First-principles data

HSE06 run on defect chalcopyrite cadmium indium telluride (I-4), under 2 GPa pressure finished: calculated band gap = 1.7 eV [experiment: CdIn2Te4 (I-4) at ambient pressure: band gap 1.27 eV (optical absorption)]